In the lab, unstrained Gd3RuO7 (Cmcm) shows a volume of 13.11 Å³/atom (diffraction). With PET-OMat-S (machine-learned potential), we obtain for orthorhombic Gd3RuO7 (space group Cmcm, #63) (-2.25% biaxial strain in the (010) plane) an atomic volume of 13 Å³ per atom.
With HSE12s, we obtain for tetragonal La5Cd2Sn (space group I4/mcm, #140) (-3.6% biaxial strain in the (001) plane) an atomic volume of 33 Å³ per atom.
Calculations on rhombohedral Ca6W2N6O (space group R-3, #148) (at 9 GPa) with r2SCAN+rVV10 yield an atomic volume of 15 Å³ per atom.
With mBEEF, we obtain for trigonal MoPt3Si5 (space group P3m1, #156) an atomic volume of 16 Å³ per atom.
Calculations on rhombohedral MgZnO2 (space group R-3m, #166) with r2SCAN meta-GGA yield an atomic volume of 9 Å³ per atom.
With HSE12, we obtain for rhombohedral CaYPTe (space group R3m, #160) an atomic volume of 27 Å³ per atom.
Calculations on trigonal SnTeSe (space group P-3m1, #164) with rev-vdW-DF2 yield an atomic volume of 28 Å³ per atom.
Calculations on orthorhombic CdHg3MgSe5 (space group C222_1, #20) with r2SCAN meta-GGA yield an atomic volume of 29 Å³ per atom.
With rVV10, we obtain for tetragonal CHN (space group I4mm) (at 2 GPa) an atomic volume of 11 Å³ per atom.
With EAM (force field), we obtain for monoclinic Co2AgNi5 (space group P2, #3) (+1.5% biaxial strain in the (001) plane) an atomic volume of 12 Å³ per atom.
Calculations on rhombohedral LiAg2SbCl6 (space group R3, #146) with r2SCAN meta-GGA yield an atomic volume of 24 Å³ per atom.
With optPBE-vdW, we obtain for monoclinic MoSe2 (space group C2/m, #12) (at 1.5 GPa) an atomic volume of 21 Å³ per atom.
With PET-MAD-S 1.6 (machine-learned potential), we obtain for orthorhombic TiRuAl (space group Amm2, #38) an atomic volume of 15 Å³ per atom.
Calculations on orthorhombic ZrTaMo2S8 (space group Pmm2, #25) (+2% biaxial strain in the (010) plane) with GFN1-xTB (tight binding) (remark: doubtful: it relaxed to a cell whose proportions differ from the given one's by over 8%) yield an atomic volume of 19 Å³ per atom.
With PET-OMat-S+D3(BJ) (machine-learned potential), we obtain for rhombohedral SrCaS2O8 (space group R-3, #148) (-0.8% uniaxial strain along [0001]) an atomic volume of 13 Å³ per atom.
With PET-MAD-S 1.6+D3(BJ) (machine-learned potential), we obtain for Fr4K2ICl5 (space group P-3m1) (at 2 GPa) (remark: doubtful: it relaxed to a cell whose proportions differ from the given one's by over 8%) an atomic volume of 37 Å³ per atom.